SevenNet-0 (machine-learned potential) gives MnFeNi₆ (P4/mmm, #123) a ΔHf of 0.0 eV/atom.
PBE+U predicts that LiVNbO₄ (P4₃22, #95) has a ΔHf of -2.7 eV/atom.
PET-MAD-S 1.6 (machine-learned potential) gives Ti₃Mo₃Si₄ (Amm2, #38) a ΔHf of -0.6 eV/atom.
PBEsol predicts that C11b Cr₂Al (I4/mmm, #139) has a ΔHf of -0.1 eV/atom. Experimentally, Cr2Al (I4/mmm) has a formation enthalpy of -32.7 kJ/mol (C11).
PBEsol gives Zr₂V (P6̄m2, #187) a ΔHf of 0.3 eV/atom.
PBE predicts that In4BAsSb4 (R3m) has a ΔHf of 0.1 eV/atom.
PBE+D3(BJ) predicts that MgAl2O4 (R3m) (remark: doubtful: it includes the strain energy of another functional's geometry) has a ΔHf of -3.0 eV/atom. In experiments on MgAl2O4 (Fd-3m), the formation enthalpy is -2299 kJ/mol (298 K, NIST-JANAF thermochemical tables).
PW91 gives CaLu2ZrCu4 (R-3m) (remark: doubtful: it includes the strain energy of another functional's geometry) a ΔHf of -0.2 eV/atom.
MACE-MPA-0 (machine-learned potential) predicts that Cd₄Sn₃Pb (I4̄2m, #121) has a ΔHf of 0.1 eV/atom.
SevenNet-0 (machine-learned potential) predicts that NaSc2CuO4 (C2/m) has a ΔHf of -2.6 eV/atom.
PET-OMat-S (machine-learned potential) gives NbWSi₄ (Amm2, #38) a ΔHf of -0.2 eV/atom.
PBEsol predicts that InB₂N₂P (Cm, #8) has a ΔHf of -0.2 eV/atom.
AM05 predicts that Hf4CN3 (C2/m) (C2/m order with 46% unlike pairs) (remark: doubtful: it includes the strain energy of another functional's geometry) has a ΔHf of -1.7 eV/atom.
r2SCAN gives GaBP₂ (P4̄m2, #115) a ΔHf of -0.3 eV/atom.
SevenNet-l3i5+D3(BJ) (machine-learned potential) gives Hg₇S₅Se₂ (I4̄m2, #119) a ΔHf of -0.2 eV/atom.
r2SCAN predicts that beta-quartz silicon dioxide has a ΔHf of -2.9 eV/atom. When SiO2 (amorphous, glass) is measured, the formation enthalpy is -903.49 kJ/mol.
PBEsol predicts that PbSi₃Ge₄ (P3m1, #156) has a ΔHf of 0.2 eV/atom.
PBE+U gives EuFe₄Ga₄Al₄ (I4/mmm, #139) a ΔHf of -0.3 eV/atom.
PET-MAD-S 1.6 (machine-learned potential) predicts that Ag₃Ga₄ (Amm2, #38) has a ΔHf of 0.1 eV/atom.
PBE gives Sc₂Ni₃C₆ (Cmmm, #65) a ΔHf of 0.3 eV/atom.
r2SCAN predicts that YGa2N3 (Cmcm) has a ΔHf of -0.6 eV/atom.
r2SCAN gives scotlandite (lead(II) sulfite) a ΔHf of -1.4 eV/atom. Experimentally, PbSO3 (phase not stated) has a formation enthalpy of -669.9 kJ/mol (298 K).
PET-OMAD-S (machine-learned potential) predicts that Si₅C₃ (P4̄3m, #215) has a ΔHf of 0.1 eV/atom.
MACE-MPA-0 (machine-learned potential) predicts that MgZn₅O₆ (P31m, #157) has a ΔHf of -1.8 eV/atom.
r2SCAN predicts that TaWC (P3m1, #156) (remark: doubtful: it includes the strain energy of another functional's geometry) has a ΔHf of -0.4 eV/atom.
PBEsol predicts that ordered Mg₀.₅Cd₀.₂₅Zn₀.₂₅O (Pm, #6) has a ΔHf of -2.0 eV/atom.
PET-OMAD-S (machine-learned potential) gives K₄AgInH₈ (Cmmm, #65) a ΔHf of 0.0 eV/atom.
LDA gives ordered In₀.₅Ga₀.₅S (P3m1, #156) a ΔHf of -0.7 eV/atom.
PBEsol gives SnPb₂CGe₂ (P3m1, #156) a ΔHf of 0.7 eV/atom.
PBEsol predicts that Mn₅Co₄Ni (P4/mmm, #123) (remark: doubtful) has a ΔHf of 0.0 eV/atom.
RPBE predicts that ZrTiN2 (P4/mmm) has a ΔHf of -1.7 eV/atom.
MACE-MPA-0+D3(BJ) (machine-learned potential) predicts that BaTi2SnO6 (P4/mmm) has a ΔHf of -2.9 eV/atom.